{"compound": "CaNb2O6", "space_group": "R3", "method": "PBEsol", "cell volume per atom [Å^3/atom]": 12.7, "observed": "CaNb2O6 (Pbcn): volume = 12.41 Å³/atom (diffraction)"}
{"compound": "In3AlAs4", "space_group": "R3m", "system": "-1.6% biaxial strain in the (0001) plane", "method": "PBEsol", "cell volume per atom [Å^3/atom]": 26.2}
{"compound": "TiTaO4", "space_group": "P-421m", "system": "-2.25% biaxial strain in the (001) plane", "method": "MACE-MPA-0 (machine-learned potential)", "cell volume per atom [Å^3/atom]": 11.2}
{"compound": "Nb2VN3", "space_group": "Immm", "system": "external pressure of 1.5 GPa", "method": "PET-OMat-S (machine-learned potential)", "cell volume per atom [Å^3/atom]": 10.3}
{"compound": "W3MoGe2Si6", "space_group": "C2/m", "system": "ε_biax = -2% in the (100) plane", "method": "r²SCAN", "cell volume per atom [Å^3/atom]": 13.4}
{"compound": "Cs2TlBiI6", "space_group": "Fm-3m", "method": "PBE", "cell volume per atom [Å^3/atom]": 53.1}
{"compound": "Ga5PAs4", "space_group": "I-4", "method": "PBE", "cell volume per atom [Å^3/atom]": 23.1}
{"compound": "Sn4SSeTe2", "space_group": "P2/m", "method": "PBE", "cell volume per atom [Å^3/atom]": 29.4}